Simulation summary

NiAu [R-3m] by EAM (force field) -> mean atomic volume 14.3 Å3/atom
Cd2ZnS2Se [Imm2] by Stillinger-Weber (force field) -> mean atomic volume 24.1 Å3/atom
Ga2AlP2As [P3m1] by HSE06@PBE -> theoretical band gap 2.16 eV
ScAlAs2 [P4/mmm] by DFT (PBEsol) -> mass density 4.768 g cm⁻³, mean NN distance 2.661 Å, unit-cell parameter a 3.764 Å, cell parameter along the c axis 5.452 Å, mean distance between the arsenic site and the 6 closest atoms 2.683 Å
HfTiO4 [P-4m2] by vdW-DF (remark: doubtful: it includes the strain energy of another functional's geometry) -> heat of formation -3.42 eV/atom [lab value: HfTiO4 (orthorhombic alpha-PbO2 type, disordered, Pbcn): formation enthalpy -2034 kJ/mol (powder, 298 K, oxide-melt solution calorimetry with tabulated oxide enthalpies)]
MnGa2S4, free-standing 2D crystal by DFT (PBE) -> theoretical band gap 0.00 eV
YbPbTe2 [R-3m] by DFT (PBE) -> mass density 7.768 g cm⁻³, mean NN distance 3.215 Å, unit-cell parameter a 4.570 Å, cell parameter along the c axis 22.53 Å, mean distance between the ytterbium site and the 6 closest atoms 3.192 Å
ScBAlN3 [P3m1] by PET-OMAD-S (machine-learned potential) -> min. optical phonon freq. at Γ (imag. as negative) 40.64 cm-1
MgGdNi4 [F-43m] by PET-OMat-S (machine-learned potential) -> mean atomic volume 14.3 Å3/atom
BeCd3Se2Te2 [P3m1] by AM05 -> heat of formation -0.31 eV/atom
hexagonal La2O3, under uniaxial strain of -1% in the [0001] direction by PET-OMat-S+D3(BJ) (machine-learned potential) -> mean atomic volume 16.1 Å3/atom [lab value: unstrained La2O3 (Ia-3): volume 18.62 Å³/atom (diffraction)]
Re3B [Cmcm], at 10 gigapascals by DFT (r2SCAN) -> mean atomic volume 12.1 Å3/atom [lab value: Re3B (Cmcm) at ambient pressure: volume 12.21 Å³/atom (diffraction)]
LiBiWO6 [Imma], same cell size and shape as LiSbWO6 by DFT (PBEsol) -> me* 0.86 m0
Co4GeSi3 [R3], at 5 gigapascals by DFT (PBE) -> unit-cell parameter a 6.274 Å, cell parameter along the c axis 7.743 Å, mass density 7.411 g cm⁻³, mean NN distance 2.319 Å, minimum first-shell distance around Ge 2.356 Å, longest Ge–X distance (X = first-shell neighbor) 2.765 Å
AlCu [P-6m2], +2.4% (0001) biaxial strain by SevenNet-l3i5 (machine-learned potential) -> min. optical phonon freq. at Γ (imag. as negative) 174.8 cm-1
pyrochlore Cd2Ta2O7, under uniaxial strain of +2% in the [110] direction by MACE-MPA-0 (machine-learned potential) -> strain-induced change in total energy 3.468 meV atom⁻¹, uniaxial stress σ (positive in tension) 4.138 GPa